DFT results

Al₂CuNi(110) surface (P4/mmm, No. 123), slab thickness = 8.3 Å | revPBE | computed band gap Eg: 0.00 eV
MgScGaO4 (R3m), Au substituting for Mg, 1 in 4 | DFT (PBEsol) | substitution energy: 7.39 eV
BiSbSe₃ (R3m, No. 160), freestanding sheet, thickness of 2 layers | HSE06 hybrid DFT (remark: doubtful) | electron affinity (EA): 5.02 eV
pseudobrookite-type MgO₅Ti₂(001) surface, slab thickness = 15.2 Å | DFT-LDA | computed lowest direct band-gap energy E_dir: 2.446 eV [experiment: bulk MgO5Ti2 (pseudobrookite, Cmcm): band gap = 3.4 eV]
ClIn₂N (Pmn2₁, No. 31), freestanding sheet, thickness of 2 layers | PBE+D3(BJ) | average nearest-neighbor distance: 2.200 Å | geometric thickness (center to center of the outermost atoms): 11.18 Å | average layer-to-layer distance: 5.198 Å
MoN₂Ta, (101̄0) slab, thickness ≈ 8 Å | r2SCAN meta-GGA | computed band gap Eg: 0.00 eV
hexagonal CdTe(101̄0) surface, slab thickness = 4.0 Å | HSE06@PBE | computed lowest direct band-gap energy E_dir: 2.470 eV [experiment: CdTe (wurtzite, P63mc): band gap = 1.53 eV (nanostructure, micro-photoluminescence)]
Al3P2As (Imm2), (100) surface, 11.8 Å film | DFT (PBE) | computed band gap Eg: 1.18 eV
rutile-type O₂Zr, neutral native O interstitial, 24-atom simulation cell, O-rich chemical potentials | DFT-LDA (remark: doubtful: it includes the strain energy of another functional's geometry) | formation enthalpy: 0.69 eV
TiIrSi2, (100) film, about 8 Å thick (on the ordered crystal's own axes), with Ru for the outermost Ir | DFT (PBEsol) | computed band gap Eg: 0.00 eV
cubic CsPbCl3 (Pm-3m) | PET-OMAD-S+D3(BJ) (machine-learned potential) | volume per atom: 34.2 Å^3/atom [experiment: volume = 35.22 Å³/atom (diffraction)]
ordered Ge₁.₅Si₁.₅N₄ (P6̄, No. 174) | HSE06 hybrid DFT | computed largest spacing between adjacent energy levels near the Fermi level: 4.831 eV | computed HOMO-LUMO gap: 4.831 eV